DFT results

[HSE06] CsPb2I4Cl (I4/mcm): computed band gap = 3.35 eV
[r2SCAN+D4] alpha-MoCl3 (C2/m), NM calculation: computed band gap = 0.12 eV
[r²SCAN] SnScYI2 (P2/m): average volume per atom = 34.5 Å³ per atom
[PBE] TlRbSe2 (I-42d): E_f = -0.63 eV atom⁻¹
[PBE] epsilon-ZnO2H2: average volume per atom = 10.8 Å³ per atom [experimental value: volume = 10.66 Å³/atom (120 K, diffraction)]
[r2SCAN+rVV10] Mn4RbP3 (P4/mmm): E_f = -0.64 eV atom⁻¹
[r2SCAN+rVV10] ScCsCl3 (P63/mmc): average volume per atom = 27.8 Å³ per atom [experimental value: volume = 28.28 Å³/atom (diffraction)]
[PBE] SnHf2S6 (P-3m1): computed smallest valence-to-conduction band separation at the same k-point = 1.79 eV
[r2SCAN+rVV10] KNi2S3 (P-3m1): average volume per atom = 20.0 Å³ per atom
[r2SCAN+rVV10] FeK3O4 (I-42m): total magnetic moment per atom = 0.00 μB per atom
[r²SCAN] PtLaSb (F-43m): total magnetic moment per atom = 0.00 μB per atom
[r2SCAN+U] Mo2NiO6 (P42/mnm): average volume per atom = 11.0 Å³ per atom
[r²SCAN] antiperovskite Y3TlC (Pm-3m): total magnetic moment per atom = 0.00 μB per atom
[r2SCAN+rVV10] Li5BO4 (I41md): density ρ = 2.17 g/cc, E_coh per atom = 4.77 eV atom⁻¹
[r²SCAN] AlBO3 (C2/c): E_hull (compound itself excluded from the hull) = 50 meV atom⁻¹
[PBE] CaAgBi (P63mc): density ρ = 7.26 g/cc, E_hull (compound itself excluded from the hull) = -47 meV atom⁻¹, E_coh per atom = 2.89 eV atom⁻¹, Fermi-level density of states = 0.03 per eV per atom